Simulation summary

Q: What does DFT (r2SCAN) give for SnPtSe4 [P-3m1, No. 164] (-1% biaxial strain in the (0001) plane)?
A: The average DOS within approximately ±0.2 eV of the Fermi level is 0.091 states/eV per atom.

Task: estimate the DFT-PBEsol result for Nb3Mo3Al2 [Pmm2, No. 25].
Answer: average DOS within approximately ±0.2 eV of the Fermi level 0.901 states/eV per atom

Task: estimate the PW91 result for Li2Be2CTe [P4mm, No. 99] (at 5 GPa).
Answer: average DOS within approximately ±0.2 eV of the Fermi level 0.164 states/eV per atom

Task: estimate the DFT (r2SCAN) result for In2GaP2Bi [P3m1, No. 156] (-1.5% biaxial strain in the (0001) plane).
Answer: average DOS within approximately ±0.2 eV of the Fermi level 0.023 states/eV per atom

Q: What does DFT-PBEsol give for Ta2CSi [R-3m, No. 166]?
A: The average DOS within approximately ±0.2 eV of the Fermi level is 0.645 states/eV per atom and the Fermi velocity averaged over the Fermi surface is 5.169 10⁵ m/s.

Task: estimate the DFT-PBEsol result for ScTaPd6 [P4/mmm, No. 123] (-1.5% uniaxial strain along [110]) (remark: doubtful).
Answer: average DOS within approximately ±0.2 eV of the Fermi level 0.227 states/eV per atom

Task: estimate the DFT-PBE result for La2CoNiS6 [R-3, No. 148].
Answer: average DOS within approximately ±0.2 eV of the Fermi level 0.551 states/eV per atom, spin polarization near E_F -12.02 % and largest on-site spin moment 0.486 Bohr magnetons

Task: estimate the WC result for L12 Fe3Ga [Pm-3m].
Answer: average DOS within approximately ±0.2 eV of the Fermi level 0.543 states/eV per atom, Fermi velocity averaged over the Fermi surface 2.578 10⁵ m/s, spin polarization near E_F -4.88 % and largest on-site spin moment 2.282 Bohr magnetons
Measurements on Fe3Ga (Fm-3m) find an ordered moment of 1.7 μB (for Fe).

Q: What does DFT-PBE give for ordered SrPd2AsSb0.5P0.5 [P4mm, No. 99]?
A: The average DOS within approximately ±0.2 eV of the Fermi level is 0.435 states/eV per atom.

Task: estimate the DFT-PBE result for LaY [P-6m2] (+3.6% biaxial strain in the (0001) plane) (remark: doubtful).
Answer: average DOS within approximately ±0.2 eV of the Fermi level 1.886 states/eV per atom and energy difference ΔE with respect to the unstrained lattice 18.11 meV atom⁻¹

Task: estimate the r²SCAN+rVV10 result for ZrTi3Si3Ge [Pm] (+1.2% biaxial strain in the (001) plane).
Answer: average DOS within approximately ±0.2 eV of the Fermi level 0.275 states/eV per atom

Q: What does DFT-PBE give for Heusler Co2MnGa (-1.5% uniaxial strain along [110])?
A: The average DOS within approximately ±0.2 eV of the Fermi level is 0.580 states/eV per atom, the Fermi velocity averaged over the Fermi surface is 1.937 10⁵ m/s, the spin polarization near E_F is 68.94 %, the largest on-site spin moment is 2.733 Bohr magnetons, the energy difference ΔE with respect to the unstrained lattice is 1.810 meV atom⁻¹ and the uniaxial normal stress (compression negative) is -3.382 GPa.
Experimentally, unstrained Co2MnGa (L21, Fm-3m) has an ordered moment of 3 μB (for Mn).

Task: estimate the rev-vdW-DF2 result for MnVO3 [R3c, No. 161].
Answer: average DOS within approximately ±0.2 eV of the Fermi level 0.761 states/eV per atom, spin polarization near E_F 13.75 % and largest on-site spin moment 3.773 Bohr magnetons

Q: What does PBE+D3(BJ) give for In4P3Cl3 [P-1, No. 2] (+1% biaxial strain in the (001) plane)?
A: The average DOS within approximately ±0.2 eV of the Fermi level is 0.370 states/eV per atom, the energy difference ΔE with respect to the unstrained lattice is 0.903 meV atom⁻¹ and the mean in-plane normal stress in the tension-positive convention is 0.651 GPa.

Task: estimate the rVV10 result for zinc germanium nitride [P-6m2, No. 187].
Answer: average DOS within approximately ±0.2 eV of the Fermi level 0.467 states/eV per atom and Fermi velocity averaged over the Fermi surface 3.244 10⁵ m/s

Q: What does revPBE give for NbRu [P4/mmm]?
A: The average DOS within approximately ±0.2 eV of the Fermi level is 1.161 states/eV per atom and the Fermi velocity averaged over the Fermi surface is 4.659 10⁵ m/s.

Q: What does DFT-PBEsol give for HfVS4 [P-4m2, No. 115]?
A: The average DOS within approximately ±0.2 eV of the Fermi level is 0.532 states/eV per atom, the spin polarization near E_F is 87.25 % and the largest on-site spin moment is 1.242 Bohr magnetons.

Q: What does DFT-PBE give for ReSb4 [P-1, No. 2]?
A: The average DOS within approximately ±0.2 eV of the Fermi level is 0.343 states/eV per atom.

Q: What does revTPSS give for HfTi2WN4 [P3m1] (at 4.5 GPa)?
A: The average DOS within approximately ±0.2 eV of the Fermi level is 0.495 states/eV per atom.

Task: estimate the LAK result for Ta2NbN3 [P-6m2, No. 187] (+1.6% uniaxial strain along [1-100]).
Answer: average DOS within approximately ±0.2 eV of the Fermi level 0.027 states/eV per atom

Q: What does DFT-PBEsol give for L10 CoPt [P4/mmm]?
A: The average DOS within approximately ±0.2 eV of the Fermi level is 1.106 states/eV per atom, the Fermi velocity averaged over the Fermi surface is 3.952 10⁵ m/s, the spin polarization near E_F is -61.51 %, the shear modulus (VRH average) is 125.8 GPa, the Young's modulus (Voigt–Reuss–Hill average) is 323.7 GPa and the c11 is 486.0 GPa.
Experimentally, CoPt (phase not stated) has a Young's modulus of 196.13 GPa (tempered after quenching, partly ordered).

Task: estimate the DFT-PBEsol result for HfZrTi2Si4 [Pm] (+1.5% biaxial strain in the (010) plane).
Answer: average DOS within approximately ±0.2 eV of the Fermi level 0.311 states/eV per atom, energy difference ΔE with respect to the unstrained lattice 5.890 meV atom⁻¹ and mean in-plane normal stress in the tension-positive convention 4.018 GPa

Task: estimate the DFT (LDA) result for antiperovskite La3InN [Pm-3m, No. 221] (-2% biaxial strain in the (001) plane).
Answer: average DOS within approximately ±0.2 eV of the Fermi level 0.527 states/eV per atom

Q: What does DFT (r2SCAN) give for W2PtSi3 [Cm, No. 8] (on the lattice of W2GeSi3)?
A: The average DOS within approximately ±0.2 eV of the Fermi level is 0.427 states/eV per atom.

Task: estimate the DFT-PBEsol result for Hf2Ti2CrC5 [R-3m, No. 166] (+1% biaxial strain in the (0001) plane) (remark: doubtful).
Answer: average DOS within approximately ±0.2 eV of the Fermi level 0.283 states/eV per atom

Task: estimate the DFT (r2SCAN) result for ScNbH2 [Pmmm, No. 47].
Answer: average DOS within approximately ±0.2 eV of the Fermi level 0.382 states/eV per atom and Fermi velocity averaged over the Fermi surface 3.469 10⁵ m/s

Q: What does PBE+D3(BJ) give for MoReP2Cl2 [Cm] (-1.5% biaxial strain in the (100) plane)?
A: The average DOS within approximately ±0.2 eV of the Fermi level is 0.478 states/eV per atom, the energy difference ΔE with respect to the unstrained lattice is 5.464 meV atom⁻¹ and the mean in-plane normal stress in the tension-positive convention is -3.217 GPa.

Q: What does DFT (LDA) give for Hf3InN4 [Pm-3m, No. 221]?
A: The average DOS within approximately ±0.2 eV of the Fermi level is 0.315 states/eV per atom.

Q: What does r²SCAN+SOC give for TiMoTe4 [P-6m2]?
A: The average DOS within approximately ±0.2 eV of the Fermi level is 0.238 states/eV per atom.

Task: estimate the DFT-PBEsol result for Na2NI [P-6m2, No. 187] (on the lattice of Na2NBr).
Answer: average DOS within approximately ±0.2 eV of the Fermi level 0.345 states/eV per atom

Q: What does rev-vdW-DF2 give for BiRuO3 [P4mm, No. 99] (at 10 GPa)?
A: The average DOS within approximately ±0.2 eV of the Fermi level is 0.535 states/eV per atom.

Task: estimate the PBE+D3 result for CaIn2Si2 [P4mm] (+3% biaxial strain in the (001) plane, other dimensions held) (remark: doubtful).
Answer: average DOS within approximately ±0.2 eV of the Fermi level 0.218 states/eV per atom